First-principles data

Within r²SCAN, chalcopyrite cadmium silicon phosphide ((001) biaxial strain, ε∥ = +1.5%, ε⊥ = 0) is found to have a computed band gap of 1.59 eV. When unstrained CdSiP2 (chalcopyrite, I-42d) is measured, the band gap is 2.2 eV (0 K).
Pd2CuSn (#123) (at 4 GPa) was studied in r²SCAN (remark: without LO-TO splitting), where its highest zone-center phonon frequency equals 213 cm-1.
ordered Ga0.5Al0.5Se (#187) was studied in r2SCAN+rVV10, where its computed smallest direct gap equals 1.812 eV.
Within HSE06, AlB4N5 (I-4m2) (-0.5% biaxial strain in the (100) plane) is found to have a volume of 6.6 Å³/atom.
Within LDA, BiAs7O12 (#1) (remark: doubtful) is found to have a hole mass (harmonic mean over directions) of 2.422 m_e.
Rh2Au (#164) was studied in PET-OMat-S (machine-learned potential), where its volume equals 15.4 Å³/atom.
Ag2Cr2TiSe6 (#162) was studied in MACE-MPA-0 (machine-learned potential), where its shear modulus (Hill average) equals 9.70 GPa, its Young's modulus (Hill average) equals 27.52 GPa, its elastic constant C11 equals 87.58 GPa, its elastic constant C12 equals 40.49 GPa, its elastic constant C13 equals 46.38 GPa and its elastic constant C33 equals 69.08 GPa.
Within LDA, Ni2Cu7 (Immm) (remark: doubtful: it includes the strain energy of another functional's geometry) is found to have a formation energy of 0.01 eV/atom.
MnFe2Pd2Ni7 (Pmm2) (-1.5% biaxial strain in the (001) plane) was studied in PBEsol, where its longest distance from Pd to its first shell of neighbours equals 2.588 Å and its strain normal to the (001) plane equals 1.738 %.
Within MACE-MPA-0 (machine-learned potential), Li5PTe (#123) is found to have a lowest optical phonon at the zone centre (negative if imaginary) of 67.21 cm⁻¹.
CsCaBiBr6 (#163) was studied in PBEsol, where its computed smallest direct gap equals 3.680 eV.
Ge2N2O (#44) ((100) biaxial strain, ε∥ = +2%, ε⊥ = 0) was studied in PBEsol, where its mean electron effective mass equals 0.33 m_e.
nitrogen (#167) (at 2 GPa) was studied in RS-DDH, where its computed smallest direct gap equals 12.58 eV. Experimentally, N2 (Pa-3) has an optical gap of 8.5 eV (film, 6 K, VUV absorption).
PbPd6Bi (#38) was studied in PBEsol, where its formation energy equals -0.28 eV/atom.
Within r²SCAN, MnNiSi (P63/mmc) (at 1.5 GPa) (remark: doubtful) is found to have an orbital moment of the most magnetic element of 0.005 μB.
Within AM05, TaWGe2Si2 (C2/m) (at 2.5 GPa) is found to have a density of states within about 0.2 eV of the Fermi level of 0.234 states/eV per atom.
Ge3Sn2S3Te2 (#8) was studied in BEEF-vdW (remark: doubtful: it includes the strain energy of another functional's geometry), where its formation energy equals -0.22 eV/atom.
Within r²SCAN, ordered Ni3Si0.5Ge0.5 (#123) (uniaxial [100] strain of +2%) is found to have an energy relative to the unstrained cell of 2.984 meV/atom and a uniaxial stress, positive in tension of 4.597 GPa.
Within optB86b-vdW, VMn2Al5 (#139) (remark: doubtful: it includes the strain energy of another functional's geometry) is found to have a formation energy of -0.25 eV/atom.
Within PET-OMat-S (machine-learned potential), CoNiCu3 (Fmm2) (Fmm2 order) is found to have a transverse speed of sound in a polycrystal of 2.697 km/s and an elastic Debye temperature of 399.6 K.
Within HSE06, Cu2InGaO4 (#187) is found to have a formation energy of -1.27 eV/atom.
Within PBEsol, BaAu (Pnma) (-0.75% uniaxial strain along [010]) is found to have a density of states within about 0.2 eV of the Fermi level of 0.629 states/eV per atom, an energy relative to the unstrained cell of 0.122 meV/atom and a uniaxial stress, positive in tension of -0.192 GPa.
Zr10CrW (#2) ((001) in-plane biaxial strain of -1.6%) was studied in HSE06, where its computed band gap equals 0.00 eV.
Within PBEsol, BaBiS3 (#221) (remark: without LO-TO splitting) is found to have a highest zone-center phonon frequency of 277 cm-1.
Within PBEsol, TiW (#65) is found to have a density of states within about 0.4 eV of the Fermi level of 1.240 states/eV per atom and an energy relative to the Fd-3m order of 15.61 meV/atom.
Rb3NbO4 (I-42m) was studied in vdW-DF-C09, where its hole mass (harmonic mean over directions) equals 3.572 m_e.
americium disulfide (#11) was studied in PBEsol (remark: not the ground state; doubtful), where its largest spin moment on one atom equals 5.728 μB.
Cd2Pb3S3Se2 (#44) was studied in HSE06, where its computed smallest direct gap equals 1.346 eV.
Sb3AsS3 (R-3m) (-0.75% biaxial strain in the (0001) plane) was studied in r2SCAN+D3(BJ), where its density of states within about 0.4 eV of the Fermi level equals 0.101 states/eV per atom, its energy relative to the unstrained cell equals 0.924 meV/atom and its mean in-plane stress, positive in tension equals -0.758 GPa.
Within r²SCAN, BaPAs (#11) is found to have a density of 4.852 g/cm³, a mean distance to the nearest neighbour of 2.662 Å, a lattice constant a of 4.954 Å, a lattice constant b of 3.786 Å, a lattice constant c of 8.919 Å and a β of the conventional cell of 95.60 °.
Within rev-vdW-DF2, Mn2GeBr6 (#163) is found to have a formation energy of -0.91 eV/atom.
Within PBEsol, SrAl2ZrO6 (#123) is found to have a volume of 10.0 Å³/atom.